silicon adatom on a free-standing trigonal-prismatic (2H) MoTe₂ monolayer / r2SCAN+rVV10+SOC (remark: the same atoms are lower as another defect; such values missed their lab check) / acceptor ionization energy (0/−): 1.23 eV / (0/−) level's depth below the conduction band minimum: -0.19 eV / ε(0/-1) − E_vac: -3.71 eV / (−/2−) level relative to the valence band maximum: 1.62 eV / (−/2−) level's depth below the conduction band minimum: -0.58 eV / ε(-1/-2) − E_vac: -3.33 eV
reaction SiCl* → Cl* + Si* on Si-terminated MnP-type RhSi(011) (axes b < a < c) / harmonic transition-state theory on RPBE//rev-vdW-DF2 / log10 of the forward rate coefficient in s⁻¹ at 200 °C: 7.1 / log10 of the forward rate coefficient in s⁻¹ at 300 °C: 8.0 / log10 of the forward rate coefficient in s⁻¹ at 400 °C: 8.6 / log10 of the reverse rate coefficient in s⁻¹ per surface site at 300 °C, for unit coverages of the reacting species: 5.7
bromine–antimony neutral-atom pair in isolation, lowest electronic state found, head-on collision, vs. center-of-mass energy / scalar-relativistic LDA (remark: not checked against measurements) / minimum internuclear distance at a collision energy of 1000 eV: 0.675 Å / minimum internuclear distance at a collision energy of 3000 eV: 0.4756 Å
clean Mo(110) vs. a-Si₃N₄, σ(NH₂) = 4.3 nm⁻², σ(NH) = 4.3 nm⁻², initial uptake of bis(ethylbenzene)molybdenum after the inhibitor bis(dimethylamino)dimethylsilane (100 Pa; a layer with a one-molecule gap in each cell wherever it stays), partial pressure of the precursor: 10 Pa / transition-state theory on rev-vdW-DF2//r2SCAN+rVV10 (no better than guessing on published processes) (remark: this method missed its lab check on sticking probabilities; first steps on ideal surfaces, not a film's selectivity; one patch of a glass that a learned potential made; the slab has a lower form; this approach missed its lab check on selectivity; uptake on Mo(110) may be too high; uptake on Si3N4 is rough) / log10(R_Mo(110)/R_Si₃N₄) for uptake at 150 °C: 19.3 / log10(R_Mo(110)/R_Si₃N₄) for uptake at 250 °C: 16.9 / log10(R_Mo(110)/R_Si₃N₄) for uptake at 350 °C: 15.3
the gas-phase ligand exchange NbCl5 + Al(N(CH3)2)3 → Nb(N(CH3)2)Cl4 + Al(N(CH3)2)2Cl / r2SCAN-D4//ωB97X-D3(BJ) (remark: not checked against measurements) / ΔrH(298 K): -82.9 kJ mol⁻¹
ethylene glycol adsorbed on α-cristobalite SiO2(101) with 4.9 single silanols per nm², adsorbed without dissociation, 0.61/nm² / r2SCAN+rVV10 / net Bader charge of the adsorbate: 0.05 e / adsorption-induced vacuum level shift: -0.47 eV
Bi-doped Si₃Ge (P-4m2, 2.08% of Si sites substituted, 7.5×10²⁰ cm⁻³), ordered alloy, periodic array of neutral dopants, site beside 2 Si and 2 Ge, at the undoped r2SCAN lattice, site symmetry mm2, no spin-orbit coupling / LAK on r2SCAN geometries (remark: not checked against measurements) / computed Eg (undoped host): 0.929 eV
gaseous CuCl2, name: copper dichloride / B2GP-PLYP-D3(BJ)//ωB97X-D3(BJ) / vertical IE: 10.41 eV
unsupported 8-cation-layer HfO₂ (1̄01) slab cleaved from the monoclinic P21/c phase, 1 H₂O(ads) per side per cell, cell area 35 Å² / PBEsol on r2SCAN+rVV10 geometries (remark: not checked against measurements; sensitive to the arrangement of H) / absolute vacuum-level difference between the two surfaces: 0.01 eV
InGaZnO₄ with an amorphous structure, O atom (bonded to 1 In, 2 Ga and 1 Zn; 2.72 Å from the defect) at an O vacancy (charge 0; the missing O was bonded to 2 Ga and 1 Zn; nearest metals Ga at 1.6 Å, Ga at 1.6 Å, Zn at 2.0 Å, Zn at 3.8 Å and In at 3.8 Å) / LAK on r2SCAN geometries (remark: such values missed their lab check; a learned potential made the glass) / ¹⁷O quadrupole coupling constant (C_Q): 3.67 MHz
CuAu-I Ga₀.₅Al₀.₅As, point defect Sc(Ga), chemically ordered alloy, growth conditions giving the lowest formation energy, Δμ(Sc) = -3.19 eV, Δμ(Ga) = -0.9 eV with respect to elemental Sc and Ga / r2SCAN with HSE06 band edges (remark: not converged with the cell's size; not checked against measurements) / charge-state -1 formation energy (EF at the VB maximum): 3.64 eV
Ru adatom on a free-standing 1H-WSe₂ monolayer containing a single top-layer Se vacancy, transition-state structure for through-plane migration across the sheet / r2SCAN+rVV10 / out-of-plane position relative to the sheet centre plane: -0.79 Å / Bader charge of Ru: -0.14 e / μ_Ru (Hirshfeld): 0.00 Bohr magnetons / total spin moment M_tot: 0 Bohr magnetons / nearest-neighbor Ru–W distance: 2.25 Å / nearest-neighbor Ru–Se distance: 2.38 Å
reaction Ru(CH2CHCHCH2)(PhEt)* → Ru(cyclo[C(CHCH3)CHCHCHCHCH])(CH2CHCHCH2)* + H* on Ru(0001), PhEt: ethylbenzene / rev-vdW-DF2 (remark: this method puts whole depositions too far uphill) / ΔrE for separately adsorbed species: -1.22 eV
amorphous In-Ga-Zn-O (In:Ga:Zn = 2:1:2), Zn atom (bonded to 4 O; 3.67 Å from the defect) at an O vacancy holding one H (charge +1; as H on metal; the missing O was bonded to 2 In and 2 Zn; nearest metals Zn at 1.8 Å, Zn at 1.9 Å, In at 2.2 Å, In at 2.6 Å and Ga at 3.4 Å) / HSE06 on r2SCAN geometries (remark: such values missed their lab check; a learned potential made the glass) / QCC C_Q for Zn-67: 30.9 MHz
Si(100)(2×1) saturated with one NH₂/H pair per dimer (all NH₂ on one side of the row), reaction NH2* + BuSH → SBu* + NH3 (BuSH = butanethiol), lateral cell area: 1.18 nm² / HSE06-D3(BJ)//r2SCAN+rVV10 (remark: r2SCAN+rVV10 missed its lab check on barriers) / Ea from the adsorbed state: 0.47 eV / transition-state energy relative to the separated reactants: -0.15 eV
an isolated pair of neutral N and Nb atoms, lowest electronic state found, relative to the separate atoms / scalar-relativistic ωB97M-V (remark: not checked against measurements) / energy relative to the separated atoms at R = 0.45 Å: 814.2 eV / energy relative to the separated atoms at R = 0.5 Å: 605.1 eV / energy relative to the separated atoms at R = 0.6 Å: 347.7 eV / energy relative to the separated atoms at R = 0.7 Å: 200.3 eV / energy relative to the separated atoms at R = 0.8 Å: 112.4 eV / energy relative to the separated atoms at R = 0.9 Å: 61.35 eV
gas-phase reaction GaH2I → GaH + HI / ωB97M(2)//PBE0-D3(BJ) (remark: not checked against measurements) / ΔH_rxn at 298 K: 195.8 kJ mol⁻¹
cyclo[CH(SiH)CHCHCHCH]* ⟶ (Cp)* + SiH* on TaSi₂(101̄2) with Si termination / r2SCAN+rVV10//rev-vdW-DF2 (remark: not checked against measurements) / ΔrE for separately adsorbed species: 0.00 eV
Mg2Cu (Fddd), with a the shortest axis and c the longest / RPBE / unit-cell parameter a: 5.341 Å / b-axis length: 9.1484 Å / c: 18.5497 Å; vs measured: a = 5.284, b = 9.07, c = 18.25 Å (diffraction, on the paper's own axes)
rocksalt TiC (Fm3̄m, No. 225), point defect Re(Ti) / r2SCAN (remark: not checked against measurements) / defect relaxation volume: -1.7 Å3 / strain derivative of the formation energy under tensile biaxial strain in the (001) plane: 42 meV/% / formation energy change per unit tensile strain under [100] uniaxial stress: 17 meV/%
uncovered (111) face of rhodium, surface Rh atom (bonded to H and 9 Rh; level with the adsorbate-free surface's top heavy atom; one of 6 alike) beside reacted SiH3(NiPr2) (split into C6H14NSi (on Rh) and 3 × H (on Rh)), areal coverage of 1.01 per square nanometer / PBEsol ΔSCF on r2SCAN+rVV10 geometries (remark: its lab check passed, but had no case like this; other products may be lower) / binding energy Eb of the rhodium 3d5/2 level with respect to the Fermi energy after calibration to one experimental line: 306.81 eV / Rh 3d5/2 binding energy shift relative to the substrate peak: -0.40 eV
wurtzite ZnO (P63mc), Si on Zn's site next to a vacancy of Zn, charge +2, spin 1, about Cs symmetry, nucleus: O with 4 Zn at 1.95 to 1.99 Å, 3.02 Å from the atom with the most spin, mean of 2 alike / DD-PBE0 on HSE06 geometries / Fermi contact hyperfine coupling a_iso of ¹⁷O: -2.24 MHz / electron–nuclear dipolar coupling constant T for ¹⁷O (A∥ = A_iso + 2T): -3.36 MHz / ¹⁷O quadrupole coupling constant: -0.74 MHz / spin-up minus spin-down electron count in the atom's Voronoi cell: 0.036 electrons
free-standing ZrO₂ slab (parent phase: polar orthorhombic Pca21, orientation: (111), cation layers: 5), polar axis along c, 1 H₂O adsorbed on each surface and 1 H⁺ transferred from the positive to the negative surface per 46 Å² cell / r2SCAN+rVV10 (remark: not checked against measurements) / mean cation–anion bond length in cation layer 1 (numbered from the positively polarized face): 2.149 Å / mean cation–anion bond length in cation layer 2 (numbered from the positively polarized face): 2.147 Å / mean cation–anion bond length in cation layer 3 (numbered from the positively polarized face): 2.148 Å / mean cation–anion bond length in cation layer 4 (numbered from the positively polarized face): 2.146 Å / mean cation–anion bond length in cation layer 5 (numbered from the positively polarized face): 2.137 Å
AlN(10-10), with one NH2 on each top Al and one H on each top N, band of the N-C stretch of CH3 bonded to N (mixed with the N-C stretch of CH2 bonded to C and N; skeletal bend at Hf bonded to five N; the highest in wavenumber of 3 such; one mode per cell) at the reacting site after the step N-H* + Hf(NEtMe)4 → N-Hf(NEtMe)3* + HNEtMe, 0.9 nm² cell / rev-vdW-DF2 (remark: the product may have lower forms) / mean internuclear distance r of the bonds taking part in the stretch: 1.457 Å